PET-MAD-S 1.6 (machine-learned potential) gives ordered In0.5Ga0.25Al0.25Sb (P3m1) (+2.4% biaxial strain parallel to (0001)) (remark: without LO-TO splitting) a highest-frequency Γ mode without LO–TO splitting of 310 cm^-1.
PBEsol gives PdSi (Pm-3m) a mean atomic volume of 14 Å3/atom. When PdSi (Pnma) is measured, the volume is 14.65 Å³/atom (diffraction).
PBEsol predicts that Cd5SeTe4 (I-4) (+4.5% uniaxial strain along [110]) has a directional harmonic mean hole mass ⟨1/mh*⟩⁻¹ of 0.129 m₀, a strain energy of 6.807 meV/atom and an applied uniaxial stress (σ > 0 for tension) of 1.566 GPa.
r2SCAN gives infinite-layer SrCuO2 (P4/mmm) (remark: doubtful) a DOS near EF (about ±0.2 eV) of 0.167 states/eV per atom.
revPBE+D3(BJ) gives BiTeCl (P6_3mc) a mean atomic volume of 32 Å3/atom.
HSE06@PBE gives rock salt KCl (Fm-3m) a theoretical band gap Eg of 6.5 eV. Measurements on it find a band gap of 8.4 eV (rocksalt).
PBE predicts that α-quartz SiO2 (P3221) has a theoretical lowest direct band-gap energy E_dir of 6.194 eV. When SiO2 (P42/mnm) is measured, the optical gap is 8.75 eV (single crystal, 290 K, optical absorption threshold).
HSEsol gives ordered Ge0.75Si0.25 (C2/m) a theoretical lowest direct band-gap energy E_dir of 1.100 eV.
r2SCAN gives YMoSe3 (P3m1) (under biaxial strain of +3.6% in the (0001) plane, other dimensions fixed) a DOS near EF (about ±0.2 eV) of 0.333 states/eV per atom, a DOS spin polarization near EF of -12.67 % and a maximum site-projected spin moment of 1.947 μB.
PBE predicts that HfSiC2 (P3m1) has a lowest q = 0 optical phonon frequency ν_opt (minus sign if imaginary) of 33.64 cm^-1.
r2SCAN gives Pd2NiSi6 (I4/mmm) a mean atomic volume of 15 Å3/atom.
vdW-DF predicts that NbOS (Pmn2_1) (remark: doubtful: it includes the strain energy of another functional's geometry) has a formation energy per atom of -1.8 eV per atom.
PBE0@PBE gives ZrSiO4 (P321) a theoretical lowest direct band-gap energy E_dir of 7.127 eV.
PBEsol predicts that CsCrBr3 (C2/m) (on the lattice of CsCrCl3) has a DOS near EF (about ±0.2 eV) of 0.447 states/eV per atom, a DOS spin polarization near EF of 98.86 % and a maximum site-projected spin moment of 3.581 μB.
MACE-MPA-0 (machine-learned potential) gives CoAuGa2Al2 (R-3m) a B0 of 92 GPa.
r2SCAN predicts that CdCr2Se4 spinel has a maximum site-projected spin moment of 3.174 μB.